With DFT (PBEsol), we obtain for GaAl3N4 in P-4m2, tetragonal (-2.4% isotropic strain within the (110) plane) (remark: without LO-TO splitting) a highest zone-center phonon frequency of 824 cm-1.
With PET-OMat-S (machine-learned potential), we obtain for Ti2CrPt in Fm-3m, cubic a bulk modulus of 182 GPa.
With DFT (PBEsol), we obtain for FePI in Pmn21, orthorhombic (under uniaxial strain of -1% in the [010] direction) an energy relative to the unstrained cell of 0.562 meV/atom and a uniaxial stress, positive in tension of -0.952 GPa.
Calculations on Ba3SnTi2O9 in P4/mmm, tetragonal (at 8 gigapascals) with AM05 yield a mean electron effective mass of 0.61 m_e.
Calculations on LiCr3O8 in Pnnm, orthorhombic (under uniaxial strain of +2% in the [001] direction) with r²SCAN+rVV10 (remark: not the ground state) yield a net magnetic moment of 0.25 μB/atom.
With DFT-LDA, we obtain for L10 PtZn in P4/mmm a density of states within about 0.2 eV of the Fermi level of 0.211 states/eV per atom and a mean Fermi velocity of 11.37 10⁵ m/s.
Calculations on FeMnPdNi in Pmmm, orthorhombic (fixed FePtPdNi cell) with DFT (PBE) yield a net magnetic moment of 1.85 μB/atom.
With r2SCAN meta-GGA, we obtain for CaNi3Mn4O12 in Im-3, cubic a largest spin moment on one atom of 2.780 μB.
With SCAN, we obtain for WMoSe2Te2 in P-6m2, hexagonal a theoretical smallest direct gap of 0.685 eV.
Calculations on RbB3C5 in Amm2, orthorhombic with DFT-LDA yield a density of states within about 0.2 eV of the Fermi level of 0.185 states/eV per atom.
With r2SCAN meta-GGA, we obtain for hafnium titanate in Pc, monoclinic (remark: doubtful) a mean electron effective mass of 2.77 m_e.
Calculations on BaGeP2O8 in C2/m, monoclinic (fixed BaMoP2O8 cell) with HSEsol yield a theoretical smallest direct gap of 5.655 eV.
Calculations on Hg2F in P-3m1, trigonal with PET-MAD-S 1.6 (machine-learned potential) yield a volume of 19.0 Å³/atom.
Calculations on B2 MnNi with DFT (PBE) (remark: not the ground state) yield a volume of 12.1 Å³/atom. In experiments on it, the volume is 13.23 Å³/atom (diffraction).
With rev-vdW-DF2, we obtain for TiSiP2I2 in Pm (at 0.5 GPa) a volume of 24.9 Å³/atom.
Calculations on ZrGe2SiO8 in Imm2, orthorhombic (at 4 gigapascals) with PET-OMat-S (machine-learned potential) yield a volume of 10.0 Å³/atom.
Calculations on Ru3Sb in Pmmn, orthorhombic with MACE-MPA-0 (machine-learned potential) yield a volume of 15.0 Å³/atom.
With HSE06@PBE, we obtain for a freestanding sheet of WMoS2Se2 (+2.25% equibiaxial in-plane strain) an ionization energy of 5.69 eV.
With PBE+D3(BJ), we obtain for W2Mo2S7Se in Pm, monoclinic (under uniaxial strain of -3% in the [010] direction) a hole mass (harmonic mean over directions) of 0.768 m_e, an energy relative to the unstrained cell of 12.40 meV/atom and a uniaxial stress, positive in tension of -7.610 GPa.
Calculations on NbSi2C3 in I-4m2, tetragonal (under uniaxial strain of -2% in the [001] direction) with r2SCAN meta-GGA yield a density of states within about 0.2 eV of the Fermi level of 0.419 states/eV per atom, an energy relative to the unstrained cell of 3.183 meV/atom and a uniaxial stress, positive in tension of -4.125 GPa.
Calculations on BaSrRu2O6 in P4/mmm with DFT (PBEsol) (remark: doubtful) yield a density of states within about 0.2 eV of the Fermi level of 0.519 states/eV per atom and a largest spin moment on one atom of 1.160 μB.
With HSE06 hybrid DFT, we obtain for Al3NP2 in P3m1, trigonal a theoretical smallest direct gap of 0.844 eV.
Calculations on Cd3ZnSe4 in Pm, monoclinic with PET-OMAD-S+D3(BJ) (machine-learned potential) yield an energy relative to the P21 order of 6.276 meV/atom.
Calculations on CoZnO2 in P3m1, trigonal (spins antiparallel between neighbouring (0001) planes) with DFT (PBE) (remark: doubtful) yield a density of states within about 0.4 eV of the Fermi level of 0.372 states/eV per atom.
Calculations on MgZnGeO4 in Imma, orthorhombic with DFT (PBE) yield a theoretical band gap of 1.88 eV.
With PET-OMAD-S (machine-learned potential), we obtain for HgCd3Zn3Se7 in R3m, rhombohedral (remark: without LO-TO splitting) a highest zone-center phonon frequency of 228 cm-1.
Calculations on wurtzite AlN in P63mc with HSE06 hybrid DFT yield a theoretical smallest direct gap of 5.557 eV. Experiment gives it a band gap of 6.2 eV (wurtzite, 298 K).
With DFT-LDA, we obtain for PZT 50/50 in P4mm, tetragonal ((001) in-plane biaxial strain of +2.4%, no out-of-plane cell relaxation) a mean electron effective mass of 0.89 m_e.
With PET-OMAD-S (machine-learned potential), we obtain for YSc3Al3N7 in R3m a bulk modulus of 209 GPa.
Calculations on SbAlNP in P3m1, trigonal with DFT-LDA yield a density of states within about 0.2 eV of the Fermi level of 0.277 states/eV per atom.
Calculations on a freestanding sheet of Sn2S3Se (ε_xx = +6%, other strain components zero, x ∥ shortest lattice vector) with MACE-MPA-0 (machine-learned potential) yield an energy relative to the unstrained cell of 25.77 meV/atom and a uniaxial stress, positive in tension of 3.129 N/m.
Calculations on Ga4Al3Sb7 in R3m, rhombohedral with PET-OMat-S (machine-learned potential) yield a lowest optical phonon at the zone centre (negative if imaginary) of 25.79 cm⁻¹.